Simulation summary

## Ti2AlC MAX phase (P63/mmc)
r2SCAN meta-GGA results
resistivity at 300 K: 11.1 μΩ cm
lab value: resistivity = 22.6 μΩ cm (298 K, electrical conductivity)

## NaTl-type LiCd
r2SCAN meta-GGA results
resistivity at 300 K: 8.1 μΩ cm

## LuLi (No. 221)
GGA-PBEsol results
resistivity at 300 K: 29.1 μΩ cm

## hcp Mg (P63/mmc), +3% biaxial strain in the (10-10) plane
GGA-PBEsol results
resistivity at 300 K: 4.0 μΩ cm
lab value: unstrained Mg (hcp, P63/mmc): resistivity = 4.4 μΩ cm

## fcc silver, at 20 GPa
r2SCAN meta-GGA results
resistivity at 300 K: 1.1 μΩ cm
lab value: Ag (Fm-3m) at ambient pressure: resistivity = 1.6 μΩ cm (300 K)

## AgAu (P3m1)
r2SCAN meta-GGA results
resistivity at 300 K: 3.0 μΩ cm

## B2 ScCu (Pm-3m), on the lattice of ScPt
GGA-PBEsol results
resistivity at 300 K: 25.8 μΩ cm

## AlB2-type scandium diboride (No. 191)
GGA-PBEsol results
resistivity at 300 K: 7.8 μΩ cm
lab value: resistivity = 55 μΩ cm (293 K, approximate, read from a figure)

## body-centered cubic rubidium, +1.6% biaxial strain in the (001) plane, other dimensions held
r2SCAN meta-GGA results
resistivity at 300 K: 5.9 μΩ cm
lab value: unstrained Rb (bcc, Im-3m): resistivity = 13.1 μΩ cm (298 K)

## AgAl3 (I4/mmm)
r2SCAN meta-GGA results
resistivity at 300 K: 5.9 μΩ cm

## hcp lithium metal, +1.5% uniaxial strain along [0001]
r2SCAN meta-GGA results
resistivity at 300 K: 8.9 μΩ cm
lab value: unstrained Li (bcc, Im-3m): resistivity = 8.5 μΩ cm (273 K, limit for highest purity, annealed)

## C16 Zr2Ni (I4/mcm), on the lattice of Zr2Si
GGA-PBEsol results
resistivity at 300 K: 93.0 μΩ cm

## cubic lutetium dihydride, +1.5% biaxial strain in the (001) plane
GGA-PBEsol results
resistivity at 300 K: 12.2 μΩ cm
lab value: unstrained LuH2 (cubic fluorite, Fm-3m): resistivity = 9.3 μΩ cm (295 K, four-probe resistivity)

## rutile ruthenium(IV) oxide, +1% uniaxial strain along [001]
GGA-PBEsol results
resistivity at 300 K: 36.5 μΩ cm
lab value: unstrained RuO2 (P42/mnm): resistivity = 50 μΩ cm (approximate value)

## AuCu3-type YIn3 (Pm-3m)
r2SCAN meta-GGA results
resistivity at 300 K: 13.2 μΩ cm
lab value: resistivity = 8 μΩ cm (single crystal, 295 K, four-wire resistance)

## fluorite-type NbH2 (Fm-3m)
GGA-PBEsol results
resistivity at 300 K: 11.3 μΩ cm

## fcc calcium (No. 225), +1% biaxial strain in the (111) plane
r2SCAN meta-GGA results
resistivity at 300 K: 5.7 μΩ cm
lab value: unstrained Ca (Fm-3m): resistivity = 3.45 μΩ cm (298 K)

## hexagonal rhenium diboride, +1% uniaxial strain along [0001]
r2SCAN meta-GGA results
resistivity at 300 K: 6.4 μΩ cm

## fluorite-type PtSn2 (Fm-3m)
GGA-PBEsol results
resistivity at 300 K: 11.7 μΩ cm

## ordered NbAs0.5P0.5 (No. 187)
r2SCAN meta-GGA results
remark: doubtful
resistivity at 300 K: 26.9 μΩ cm

## ordered RuGe0.5Si0.5 (No. 225)
GGA-PBEsol results
resistivity at 300 K: 4.5 μΩ cm

## ordered Hf0.5Ti0.5N (No. 160)
GGA-PBEsol results
resistivity at 300 K: 22.8 μΩ cm

## Al2NP (No. 166)
GGA-PBEsol results
resistivity at 300 K: 26.9 μΩ cm

## Ta2GaC MAX phase (No. 194)
GGA-PBEsol results
resistivity at 300 K: 18.0 μΩ cm

## NaCl-type lanthanum monosulfide, -0.8% biaxial strain in the (001) plane
r2SCAN meta-GGA results
resistivity at 300 K: 17.2 μΩ cm
lab value: unstrained LaS (cubic, Fm-3m): resistivity = 25 μΩ cm

## TaMoCAs (No. 156)
r2SCAN meta-GGA results
resistivity at 300 K: 75.8 μΩ cm

## LaIr3B2 (No. 191)
GGA-PBEsol results
resistivity at 300 K: 51.9 μΩ cm

## D022 TaAl3 (I4/mmm)
GGA-PBEsol results
remark: doubtful
resistivity at 300 K: 23.7 μΩ cm
lab value: resistivity = 141.9 μΩ cm

## Nb2Hf2C3 (No. 139), on the lattice of Nb2W2C3
GGA-PBEsol results
resistivity at 300 K: 40.0 μΩ cm

## alpha-nickel(II) sulfide
GGA-PBEsol results
resistivity at 300 K: 41.0 μΩ cm

## Hf2CO (No. 164), on the lattice of Hf2CN
GGA-PBEsol results
resistivity at 300 K: 39.6 μΩ cm

## δ-hafnium nitride, at 1.5 GPa
GGA-PBEsol results
resistivity at 300 K: 10.9 μΩ cm
lab value: HfN (fcc, Fm-3m) at ambient pressure: resistivity = 33 μΩ cm